Simulation summary

| formula | space group | system | method | remark | result | experiment |
|---|---|---|---|---|---|---|
| WMo6C7 | No. 187 | pressure: 2 GPa | revTPSS | - | volume 10.3 Å³ per atom | - |
| Hf2NiCu | Amm2 | -0.8% biaxial strain in the (010) plane | WC | - | volume 15.9 Å³ per atom | - |
| InAlPSb | P3m1 | - | GGA-PBEsol | doubtful: the gap is so narrow that the bands may be crossed or inverted | theoretical band gap 0.04 eV | - |
| rock salt indium nitride | No. 225 | +1.6% [001] uniaxial strain | MACE-MPA-0 (machine-learned potential) | - | energy relative to the unstrained cell 1.945 meV/atom; uniaxial stress, positive in tension 2.937 GPa | - |
| Ti2N2ClBr | Pmm2 | - | PBE+D3(BJ) | - | lowest optical phonon at the zone centre (negative if imaginary) 78.36 cm⁻¹ | - |
| CaNbAsO6 | No. 149 | - | GGA-PBE | - | density 4.340 g/cm³; mean distance to the nearest neighbour 1.947 Å; lattice constant a 5.149 Å; lattice constant c 5.065 Å; mean distance from the Ca site to its 6 nearest neighbours 2.430 Å | - |
| Ta5Al2C3 | R-3m | +1% biaxial strain in the (0001) plane | GGA-PBE | - | density of states within about 0.2 eV of the Fermi level 0.234 states/eV per atom; energy relative to the unstrained cell 3.658 meV/atom; mean in-plane stress, positive in tension 4.005 GPa | - |
| SrCaC2O6 | No. 26 | - | r²SCAN | - | theoretical smallest direct gap 5.503 eV | - |
| TiS2 (titanium disulfide) | - | 2D sheet, fixed VS2 cell | r²SCAN | doubtful | work function 5.78 eV | - |
| Pb3HfTi2O9 | No. 65 | - | PBEsol0 | - | theoretical band gap 4.00 eV | - |
| NiAs-type palladium antimonide | - | starting from the P63/mmc structure | SCAN | doubtful: it includes the strain energy of another functional's geometry | formation energy -0.48 eV per atom | - |
| Mg2Ni | No. 140 | - | MACE-MPA-0 (machine-learned potential) | - | formation energy -0.17 eV per atom | Mg2Ni (P6222): formation enthalpy = -39.7 kJ/mol (by calorimetry) |